AgO8P2Zn2 (I4cm); r²SCAN; energy of formation -1.85 eV/atom
BCr3Zn (I4/mmm); r²SCAN; density 6.55 g/cm³; energy above competing phases 381 meV/atom; cohesive energy 3.45 eV/atom; states at Fermi level 0.56 per eV per atom
CaAl2P2Te (R3m); r²SCAN; net moment 0.00 μB/atom
O2Si (R-3); HSE06; computed band gap 7.58 eV; vs measured: O2Si (P3221): optical gap 8.5 eV (the onset of absorption, not the exciton's peak, at 80 K, by optical absorption, on a single crystal)
As2BaGe2In2 (R3m); r2SCAN+rVV10; bulk modulus 54 GPa
AlB2-type B2Mn, double counting: fixed, bands: r2scan, kelvin: 600; r2SCAN+DMFT at 600 K with a fixed double counting, paramagnetic; paramagnet's gap by DMFT 0.0 eV; paramagnet's largest lasting local moment along one axis by DMFT 1.64 μB; largest instantaneous local moment along one axis by DMFT 2.38 μB; vs measured: B2Mn (P6/mmm): band gap 0 eV (a metal, no gap)
GeSiO4 (P-421m); HSE06; computed band gap 5.21 eV
O7SrW2 (Cmc21); r²SCAN; energy of formation -2.58 eV/atom
AlAuO6W (P21/c); r²SCAN; volume 11.9 Å³/atom
BaO3Rh (Pnma), double counting: following, bands: r2scan, kelvin: 600; r2SCAN+DMFT at 600 K, paramagnetic; paramagnet's gap by DMFT 0.0 eV; mass enhancement by DMFT 1.20; electronic heat capacity coefficient γ by DMFT, per formula unit 10.5 mJ/(mol K²); paramagnet's largest lasting local moment along one axis by DMFT 0.23 μB; largest instantaneous local moment along one axis by DMFT 1.35 μB
B3P3N8 (Cc); HSE06; net moment 0.00 μB/atom
AgCu2In3 (Cmmm); r²SCAN; volume 19.8 Å³/atom
Ba3MoSe5 (P-62m); r²SCAN; energy of formation -1.70 eV/atom
YAgO2 (R-3m); r²SCAN; net moment 0.00 μB/atom
CoIrTi4 (P4/mmm); r²SCAN; volume 14.9 Å³/atom
FeTiAsSe2 (Pm); r2SCAN+rVV10; energy of formation -0.75 eV/atom
CaGa2Ni4 (P42/mnm), (100) face, no spin; r²SCAN; surface energy 1.48 J/m2
CaPt3P2F2 (C2/m); PET-MAD, harmonic, on a structure that the potential relaxed and DFT didn't; lowest optical phonon at Γ (negative if imaginary) by a learned potential 7 cm⁻¹; highest phonon at Γ without the LO shift by a learned potential 450 cm⁻¹; lowest phonon among the waves that double the cell (negative if imaginary) by a learned potential -32 cm⁻¹; most imaginary phonon (negative, or 0 if there is none) by a learned potential -32 cm⁻¹; top of the phonon spectrum by a learned potential 466 cm⁻¹
Al4Rb4Si19 (R3c); an optimally tuned hybrid (PBE-based); tuned share of exact exchange at short range 15.6 %; spread of the Wannier function that it's tuned on 2.59 Å²
BiFeO5Si (Cc); r2SCANh; largest atomic moment 3.89 μB; magnetisation 0.00 T; lead of parallel spins over the best other order -112 meV per magnetic atom
BaO6SrTaY (Pc); DD-RSH-CAM with spin-orbit coupling; computed band gap 6.59 eV
LiYZrON2 (R3m); HSE06; computed least direct gap 3.78 eV; computed band gap with spin-orbit coupling 3.08 eV
Gd3O23Y13 (P1), (-311) face; r²SCAN; surface energy 1.01 J/m2
Al2BeN4Si (Pmn21); r²SCAN; energy of formation -1.49 eV/atom
α-MnO2; r²SCAN; largest atomic moment 2.46 μB; magnetisation 0.00 T; lead of parallel spins over the best other order -43 meV per magnetic atom; vs measured: MnO2 (rutile, P42/mnm): ordered moment 2.34 μB (for Mn, neutron scattering)
Al5As4P (P21); r2SCAN+rVV10; volume 22.2 Å³/atom
MoO4Zr (P-421m); r²SCAN; density 5.81 g/cm³; energy above competing phases 61 meV/atom; cohesive energy 6.65 eV/atom; states at Fermi level 0.06 per eV per atom
HfO6SnZr (P-1); r2SCAN+rVV10; volume 11.7 Å³/atom
HfTiCr2Mn2 (Imm2); r²SCAN; shear modulus 80 GPa; Young's modulus 185 GPa
Ga2S4Sr (Cccm); r²SCAN; volume 23.9 Å³/atom
PdB (P2/m); r²SCAN; energy of formation -0.08 eV/atom
Al2BeMnO6 (Pnma); HSE06; computed band gap 3.69 eV